Calculated properties

Mo2Ni (space group #140), (101)-oriented surface, 9.2 Å thick film by DFT-LDA => work function 4.9 eV
Ir2Si (space group Pnma), Bi substituting for Ir (site 1 of 2), 1 in 16 by hybrid DFT (HSE06) => density of states within about 0.4 eV of the Fermi level 0.378 states/eV per atom
Mg3Ge2 (space group #96), (100)-oriented surface, 10.6 Å thick film by DFT (PBEsol) => mean distance to the nearest neighbour 2.698 Å, distance between the film's outermost nuclei 10.17 Å, shortest distance between two atoms 2.574 Å
ordered Ga0.4Al0.6N (space group #12), (100)-oriented surface, 9.8 Å thick film by HSEsol => computed band gap 3.0 eV [experimental value: Ga0.4Al0.6N (alloy, P63mc): band gap = 5.0 eV (film, 10 K, band-edge photoluminescence peak)]
Al2B3As3Sb2 (space group Imm2), (010) surface, 7.5 Å film by hybrid DFT (HSE06) (remark: doubtful: the cells may differ in a second way, such as a distortion that only some of them made, so their differences needn't come from the stated change) => density of states within about 0.2 eV of the Fermi level 0.159 states/eV per atom
Hf2ZrNi (space group #123), (110)-oriented surface, 6.7 Å thick film by HSE12 => work function 3.7 eV
LuAg4 (space group I4/m), (100) surface, 9.9 Å film by DFT (PBEsol) => density of states within about 0.2 eV of the Fermi level 0.473 states/eV per atom
ordered PtSe1.25S0.25Te0.5 (space group #1) by HSE06+D3(BJ) => density of states within about 0.4 eV of the Fermi level 0.181 states/eV per atom
Mo4GaGeC2 (space group P-6m2), Si substituting for Ge, 1 in 4 by r2SCAN+SOC (remark: doubtful: it includes the strain energy of another functional's geometry) => substitution energy -0.2 eV
ScAgGa (space group #71) by r2SCAN+D3(BJ)-ATM => formation energy -0.4 eV per atom
NiIn2 (space group #70), (010)-oriented surface, 4.7 Å thick film by MACE-MPA-0 (machine-learned potential) => surface energy 0.7 J/m²
ScTi7Mo2Al6 (space group #5) by hybrid DFT (HSE06) => energy of mixing from Sc4MoAl3 and Ti4MoAl3 in the I4/mmm structure -1.385 meV/atom
ScTiN (space group #62), (100)-oriented surface, 8.0 Å thick film by DFT (r2SCAN) => mean distance to the nearest neighbour 2.100 Å, distance between the film's outermost nuclei 7.951 Å, shortest distance between two atoms 2.019 Å
TlPO3 (space group #14), (001)-oriented surface, 18.1 Å thick film by N12 (remark: doubtful: it includes the strain energy of another functional's geometry) => surface energy 0.1 J/m²
La2ScTe2S2 (space group I4/mmm) by DFT (PBEsol) => volume 26 Å³ per atom
Y2CN2O2 (space group #194), Al-for-C substitution, substituted fraction x = 1/6 by DFT (PBEsol) (remark: doubtful) => substitution energy 3.7 eV
Ta7Mo (space group Pmmm), neutral Ta vacancy (site 4 of 5), 32-atom cell, Mo-rich by DFT (r2SCAN) => formation energy 3.7 eV
ordered CuGa0.5Al0.5Te2 (space group #121), neutral Te vacancy, 32-atom cell, chemical potentials of the pure elements by DFT-LDA (remark: doubtful: it includes the strain energy of another functional's geometry) => formation energy 2.8 eV
La5Ag4Al (space group #123), (110)-oriented surface, 10.6 Å thick film by r2SCAN+SOC => work function 2.8 eV
In2SnMoO8 (space group #65), neutral In vacancy, simulation box of 24 atoms by TASK => net spin moment of the cell 3 μB, largest spin moment on one atom 0.706 μB
CaAg2SiSe4 (space group #23) by DFT (PBEsol) => formation energy -0.7 eV per atom
Ba3SrNi2Bi2O12 (space group P-4m2) by vdW-DF2 (remark: doubtful: it includes the strain energy of another functional's geometry) => energy of mixing from Ba2NiBiO6 and Sr2NiBiO6 in the Fm-3m structure 1.813 meV/atom
Pd2Au7 (space group #162), In-for-Au substitution (next to 6 Au and 6 Pd), substituted fraction x = 1/21 by DFT (PBEsol) (remark: doubtful) => density of states within about 0.4 eV of the Fermi level 0.344 states/eV per atom
K4PbF6 (space group #167), neutral interstitial Cu atom, 44-atom cell, chemical potentials of the pure elements by DFT (r2SCAN) (remark: doubtful: the cell, or its vacuum, may be too small for this result) => formation energy 2.2 eV
CdZn2O3 (space group #119), (100)-oriented surface, 6.6 Å thick film by r2SCAN+D4 => surface energy 1.2 J/m²
CdS (space group #59), (010)-oriented surface, 12.7 Å thick film by DFT-LDA (remark: doubtful: it includes the strain energy of another functional's geometry) => surface energy 0.4 J/m²
A15 Ta3Au, Pt-for-Ta substitution, substituted fraction x = 1/24 by vdW-DF2 => density of states within about 0.4 eV of the Fermi level 0.987 states/eV per atom
VCl2I (space group Cmcm) by optPBE-vdW => volume 29 Å³ per atom
Co2PdNi2 (space group R3m) by vdW-DF2 (remark: doubtful: it includes the strain energy of another functional's geometry) => formation energy 0.2 eV per atom
ZrCrAlC (space group P-6m2), (11-20) surface, 6.1 Å film by hybrid DFT (HSE06) => net magnetic moment 0.6 μB per atom
YbBr2 (space group #58), (010)-oriented surface, 10.1 Å thick film by hybrid DFT (HSE06) (remark: 4f levels left out) => ionization potential 8.2 eV
Ga2Al4N5As (space group #8), neutral N vacancy (site 3 of 5), 24-atom cell, chemical potentials of the pure elements by DFT (r2SCAN) => formation energy 2.7 eV